DFT results

crystal  symmetry  case  theory  remark  result  experimental value
L12 LaPb3  Pm-3m  +1% biaxial strain in the (001) plane  DFT-LDA  -  DOS within ~0.2 eV of EF 0.659 states/eV per atom; strain-induced change in total energy 1.090 meV atom⁻¹; average in-plane stress (σxx + σyy)/2 (tensile > 0) 0.620 GPa  -
HfTaS₂Te₂  -  free-standing 2D crystal  PBEsol+SOC  -  DOS within ~0.2 eV of EF 0.519 states/eV per atom  -
AuAgZn2  Fm-3m  +0.8% biaxial strain in the (001) plane  SevenNet-l3i5 (machine-learned potential)  -  strain-induced change in total energy -0.099 meV atom⁻¹; average in-plane stress (σxx + σyy)/2 (tensile > 0) -0.125 GPa  -
SnSi₅  Imm2, No. 44  -  GGA-PBEsol  -  maximum first-shell Sn–neighbour separation r_max 2.590 Å  -
Co  Fm-3m  -  DFT-LDA  -  C44 180.2 GPa; largest atomic spin magnetic moment 1.544 Bohr magnetons  C44 = 92 GPa (298 K); Co (cubic close-packed (fcc), nanocrystalline, Fm-3m): ordered moment = 1.8 μB (film, 21.6 nm, for Co, 300 K, SQUID magnetometry)
InBN₂  P3m1, No. 156  -  GW (G₀W₀@PBE)  -  computed VBM–CBM gap 1.52 eV  -
cubic BaTiO₃  Pm-3m, No. 221  -  GW (G₀W₀@PBE)  -  computed VBM–CBM gap 3.09 eV  band gap = 3.41 eV (thermal gap from high-temperature equilibrium conductivity (above 600 C), conductivity minimum vs PO2)
Ga5AlN4P2  P3m1  -4.5% biaxial strain in the (0001) plane  PET-MAD-S 1.6 (machine-learned potential)  -  average volume per atom 13.0 A^3/atom  -
PdNiSi₂  Pmc2₁, No. 26  -  DFT-LDA  -  DOS within ~0.2 eV of EF 0.260 states/eV per atom  -
ordered Ge₀.₂₅Si₀.₇₅  Pm, No. 6  -  GFN1-xTB (tight binding)  -  average volume per atom 22.5 A^3/atom  -
tetragonal CuMnAs  P4/nmm  +3% biaxial strain in the (001) plane  GGA-PBE  doubtful  DOS within ~0.2 eV of EF 0.271 states/eV per atom  -
Fe₃Co₂O₅  R-3m, No. 166  under uniaxial strain of -1% in the [0001] direction  GGA-PBEsol  -  unit-cell parameter a 3.073 Å; cell parameter along the c axis 34.38 Å; mass per unit volume 6.476 g/cm^3; mean nearest-neighbor separation 2.104 Å; minimum distance from Co to its nearest neighbors 2.096 Å; maximum first-shell Co–neighbour separation r_max 2.112 Å  -
WHfSSe3  P3m1  -  LDA (VWN)  -  computed VBM–CBM gap 0.00 eV  -
ZrSi₃Ge₄  P3m1, No. 156  -  PET-MAD-S 1.6 (machine-learned potential)  -  average volume per atom 23.1 A^3/atom  -
Ba₂ZnBi₂  Ibam, No. 72  ε_biax = -3% in the (010) plane  GGA-PBE  -  average volume per atom 36.8 A^3/atom  unstrained Ba2ZnBi2 (Ibam): volume = 36.96 Å³/atom (200 K, diffraction)
CdZnSSe  P3m1  at 1 GPa  HSE06@PBE  -  computed smallest valence-to-conduction band gap at the same k-point 1.571 eV  Cd0.5Zn0.5S0.5Se0.5 (wurtzite, P63mc): band gap = 2.45 eV (film, 300 K, optical transmission)
hexagonal HgO  P3₁21, No. 152  -  r²SCAN+D3(BJ)  -  mass per unit volume 11.09 g/cm^3; mean nearest-neighbor separation 2.063 Å; unit-cell parameter a 3.585 Å; cell parameter along the c axis 8.744 Å; d_min(Hg–any atom) 2.063 Å  density = 11.14 g/cm³ (trigonal), a = 3.577, c = 8.681 Å (trigonal)
BaZrO₃  Cmmm, No. 65  at the lattice parameters of PbZrO₃  GGA-PBEsol  -  elastic-constant Debye temperature TD 539.9 K  unstrained BaZrO3 (Pm-3m): Debye temperature = 544 K (from elastic constants, ultrasonic pulse echo)
Cd₂BiTaO₆  R-3, No. 148  -  HSE06@PBE  -  computed VBM–CBM gap 3.12 eV  -
Sr3ScVO6  C2/c  -  PBE+U  -  unit-cell parameter a 9.304 Å; b-axis lattice constant 9.891 Å; cell parameter along the c axis 6.768 Å; interaxial angle β in the conventional cell 94.40 degrees  -
AgNaO  P4/mmm, No. 123  at 2.5 gigapascals  PBE+D3(BJ)  doubtful  DOS within ~0.2 eV of EF 0.058 states/eV per atom  -
InGa₂AsSb₂  I-4m2, No. 119  -  DFT-LDA  -  computed VBM–CBM gap 0.00 eV  -
NbMoCSi  R3m, No. 160  ε_biax = -2.4% in the (11-20) plane  r²SCAN  -  unit-cell parameter a 3.099 Å; cell parameter along the c axis 18.81 Å; mass per unit volume 7.100 g/cm^3; mean nearest-neighbor separation 2.230 Å; minimum distance from C to its nearest neighbors 2.085 Å; maximum first-shell C–neighbour separation r_max 2.179 Å  -
KInP₂S₇  C2, No. 5  -  optB88-vdW  -  formation energy per atom -0.75 eV/atom  -